Simulation summary

LiCdBO3 (P-6), In substituting for Cd, 1 in 6 by DFT (r2SCAN) -> lattice constant a 8.303 Å, lattice constant c 3.295 Å, mean distance from the doped site to its 5 nearest neighbours 2.211 Å, change in volume per atom 1.063 %
monoclinic Mg3MoN4 (C2/m) by DFT (r2SCAN) -> lattice constant a 9.078 Å, lattice constant b 7.122 Å, lattice constant c 6.026 Å
monoclinic MgO4Zn3 (C2/m), Ni replacing Zn (Ni_Zn) (site 2 of 2), 8.33% Ni by DFT (r2SCAN) -> lattice constant a 10.99 Å, lattice constant b 6.548 Å, lattice constant c 5.493 Å, mean distance from the doped site to its 4 nearest neighbours 1.972 Å, change in volume per atom -0.291 %
orthorhombic BaMgS2 (Pnma) by hybrid DFT (HSE06) -> lattice constant a 7.254 Å, lattice constant b 4.128 Å, lattice constant c 14.04 Å, density 3.566 g/cm³, mean distance to the nearest neighbour 2.626 Å, shortest distance between two atoms 2.420 Å
trigonal CrHf2N3 (P-3m1), Co replacing Cr (Co_Cr), 1 in 8 by DFT (r2SCAN) -> lattice constant a 3.159 Å, lattice constant c 14.86 Å, mean distance from the doped site to its 6 nearest neighbours 2.230 Å, change in volume per atom 0.340 %
trigonal Bi4SiTe7 (P-3m1), Sn replacing Bi (Sn_Bi) (site 1 of 2), 1 in 16 by r²SCAN+rVV10 -> lattice constant a 4.322 Å, lattice constant c 24.37 Å, mean distance from the doped site to its 6 nearest neighbours 3.130 Å, change in volume per atom -0.806 %
tetragonal Ga2Hf2W (P4/mbm) by DFT (r2SCAN) -> lattice constant a 6.893 Å, lattice constant c 3.658 Å, density 13.00 g/cm³, mean distance to the nearest neighbour 2.584 Å, shortest distance between two atoms 2.461 Å
cubic Al2CuPd (Fm-3m), Co replacing Pd (Co_Pd), 1 in 8 by DFT (r2SCAN) -> lattice constant a 5.986 Å, mean distance from the doped site to its 8 nearest neighbours 2.508 Å, change in volume per atom -1.421 %
D03 Fe3Ge, Ni replacing Fe (Ni_Fe) (next to 4 Fe and 4 Ge), 1 in 24 by DFT (r2SCAN) -> lattice constant a 5.754 Å, mean distance from the doped site to its 8 nearest neighbours 2.490 Å, change in volume per atom 0.085 %
monoclinic GaInN3Y (P2_1) by hybrid DFT (HSE06) -> lattice constant a 6.107 Å, lattice constant b 5.410 Å, lattice constant c 6.116 Å, density 5.973 g/cm³, mean distance to the nearest neighbour 2.038 Å, β of the conventional cell 119.8 °
tetragonal NbPd12Sc3 (P4/mmm) by DFT (r2SCAN) -> lattice constant a 3.960 Å, lattice constant c 15.88 Å
orthorhombic I5Na4Tl (Immm), Cd replacing Na (Cd_Na) (site 1 of 2), 1 in 12 by hybrid DFT (HSE06) -> lattice constant a 4.653 Å, lattice constant b 6.732 Å, lattice constant c 23.52 Å, mean distance from the doped site to its 6 nearest neighbours 3.328 Å, change in volume per atom 0.579 %
CsAgCl2, (001) film, about 11 Å thick by DFT-PBEsol -> lattice constant a 4.363 Å, lattice constant b 18.88 Å, mean distance to the nearest neighbour 2.739 Å, height between the outermost atoms 8.660 Å
hexagonal C2SZr3 (P6_3/mmc) by DFT (r2SCAN) -> lattice constant a 3.412 Å, lattice constant c 17.54 Å
monoclinic CoInS3Ti (P2_1/m), Zr replacing Ti (Zr_Ti), 1 in 6 by DFT-PBEsol -> lattice constant a 8.188 Å, lattice constant b 3.440 Å, lattice constant c 8.661 Å, mean distance from the doped site to its 8 nearest neighbours 2.622 Å, change in volume per atom 1.525 %
TiAl3-type Pt3V, Li replacing Pt (Li_Pt) (site 2 of 2), 1 in 24 by DFT (r2SCAN) -> lattice constant a 3.852 Å, lattice constant c 7.892 Å, mean distance from the doped site to its 12 nearest neighbours 2.722 Å, change in volume per atom -0.597 %
tetragonal Cu5In2Ni (P4/mmm) by DFT (r2SCAN) -> lattice constant a 3.766 Å, lattice constant c 7.662 Å
tetragonal In2TaTi3 (P4/mmm) by DFT (r2SCAN) -> lattice constant a 3.313 Å, lattice constant c 10.13 Å, density 8.279 g/cm³, mean distance to the nearest neighbour 2.861 Å, shortest distance between two atoms 2.782 Å
Sb2STe2 (R-3m) by HSE06+D3 -> lattice constant a 4.129 Å, lattice constant c 29.76 Å, density 6.017 g/cm³, mean distance to the nearest neighbour 2.919 Å, mean spacing of the layers 9.920 Å [measured: a = 4.168, c = 29.483 Å]
orthorhombic Fe2Mn2NiPt (Amm2) by DFT-PBEsol (remark: doubtful) -> lattice constant a 3.571 Å, lattice constant b 3.579 Å, lattice constant c 10.76 Å, density 11.47 g/cm³, mean distance to the nearest neighbour 2.463 Å, mean distance from Pt to its 12 nearest neighbours 2.558 Å
InGa2AlAs4 (Amm2) by DFT (r2SCAN) -> lattice constant a 4.086 Å, lattice constant b 8.170 Å, lattice constant c 11.58 Å
tetragonal Cu5ScSn2 (P4/mmm) by DFT (r2SCAN) -> lattice constant a 4.265 Å, lattice constant c 6.733 Å
tetragonal Al2Cu4ScZn (P4/mmm), Sn replacing Al (Sn_Al) (8-fold site), 1 in 8 by DFT (r2SCAN) -> lattice constant a 4.191 Å, lattice constant c 6.410 Å, mean distance from the doped site to its 8 nearest neighbours 2.656 Å, change in volume per atom 1.796 %
Sr2SnO4 (P42/ncm), V substituting for Sn, 1 in 4 by DFT-PBEsol -> lattice constant a 5.718 Å, lattice constant c 12.31 Å, mean distance from the doped site to its 6 nearest neighbours 1.949 Å, change in volume per atom -2.777 %
8H-carborundum, Sn replacing Si (Sn_Si) (site 4 of 4), 12.5% Sn by hybrid DFT (HSE06) -> lattice constant a 3.134 Å, lattice constant c 20.57 Å, mean distance from the doped site to its 4 nearest neighbours 2.073 Å, change in volume per atom 6.396 %
Cu2AlBSe4 (I-4), Pb substituting for B, 1 in 4 by DFT (r2SCAN) -> lattice constant a 5.492 Å, lattice constant c 10.82 Å, mean distance from the doped site to its 4 nearest neighbours 2.724 Å, change in volume per atom 6.200 %
monoclinic Al5GaN4P2 (Cm) by DFT (r2SCAN) -> lattice constant a 17.71 Å, lattice constant b 3.357 Å, lattice constant c 5.398 Å
cubic Cr3Ge (Pm-3n), Pb replacing Cr (Pb_Cr), 1 in 24 by DFT-PBEsol -> lattice constant a 4.588 Å, mean distance from the doped site to its 14 nearest neighbours 2.759 Å, change in volume per atom 3.962 %
tetragonal LaMgPdSi2 (I-4m2) by DFT (r2SCAN) -> lattice constant a 4.224 Å, lattice constant c 10.84 Å, density 5.596 g/cm³, mean distance to the nearest neighbour 2.636 Å, shortest distance between two atoms 2.380 Å
monoclinic Ta2Te3 (P2_1/m) by r²SCAN+D3(BJ) -> lattice constant a 7.592 Å, lattice constant b 3.585 Å, lattice constant c 10.26 Å, density 9.521 g/cm³, mean distance to the nearest neighbour 2.764 Å, β of the conventional cell 111.5 °
tetragonal AgCo4Ni3 (P-4m2), Al replacing Co (Al_Co) (site 3 of 3), 1 in 16 by DFT (r2SCAN) -> lattice constant a 3.618 Å, lattice constant c 7.054 Å, mean distance from the doped site to its 12 nearest neighbours 2.565 Å, change in volume per atom 0.621 %
orthorhombic Au6CuV (Pmmm), Zn replacing Cu (Zn_Cu), 1 in 4 by DFT-PBEsol -> lattice constant a 4.005 Å, lattice constant b 4.027 Å, lattice constant c 8.037 Å, mean distance from the doped site to its 12 nearest neighbours 2.843 Å, change in volume per atom 0.420 %